Calculated properties

HSE06 run on Sc4SrBaO8 (F-43m) finished: atomic volume = 14.6 Å^3/atom
PBEsol run on Zn2Sn3Te5 (R-3m), at 6 GPa finished: atomic volume = 25.0 Å^3/atom
PBEsol run on Sn3As2Se6 (P-31m) finished: atomic volume = 26.2 Å^3/atom
SevenNet-0 (machine-learned potential) run on Au2BeGeO4 (I-4) finished: atomic volume = 12.6 Å^3/atom
r²SCAN run on AlY3O6 (R-3), at 9 GPa finished: atomic volume = 12.4 Å^3/atom
HSE12s run on gamma-CuTi (P4/nmm) finished: atomic volume = 14.3 Å^3/atom [experimental value: volume = 14.22 Å³/atom (diffraction)]
PET-OMat-S (machine-learned potential) run on Bi2Te3 (Fdd2) (remark: doubtful: it relaxed to a cell whose proportions differ from the given one's by over 8%) finished: atomic volume = 39.1 Å^3/atom [experimental value: Bi2Te3 (R-3m): volume = 33.87 Å³/atom (diffraction)]
SCAN run on GeTiO3 (P4mm), at 8 GPa finished: atomic volume = 11.4 Å^3/atom